First-principles data

With r²SCAN, we obtain for MgAs2 (space group I4122) a computed band gap of 1.18 eV.
With r²SCAN, we obtain for CaAg5In7 (space group Imm2) a bulk elastic modulus of 65 GPa.
Calculations on Nb3S2 (space group I4/mmm) with r2SCAN+rVV10 yield a calculated density of 6.60 g/cc, a signed distance to the hull of all other phases (positive above) of 69 meV/atom, an E_coh per atom of 6.15 eV per atom and a density of states at the Fermi level of 0.41 per eV per atom.
With r2SCAN+U+rVV10, we obtain for the (100) surface of In2V2O7 (space group C2/m) a specific surface energy of 1.18 J/m^2.
Calculations on Lu3Co2Ga3 (space group Cmcm) with r2SCAN+rVV10 yield a mean atomic volume of 18.1 A^3/atom.
Calculations on YInTe3(010) (space group Cmc21) with r2SCAN+rVV10 yield an ionization energy of 5.72 eV.
With r2SCAN+rVV10, we obtain for chalcopyrite AgGaTe2 (without spin polarization) a mean atomic volume of 30.1 A^3/atom. In experiments on AgGaTe2 (I-42d), the volume is 29.51 Å³/atom (diffraction).
Calculations on a neutral Ta vacancy defect (VTa) in Dy2Ta3Ge4 (space group P21/c) with r²SCAN (remark: 4f moments left out) yield a change in net magnetic moment per vacancy of 0.00 μB.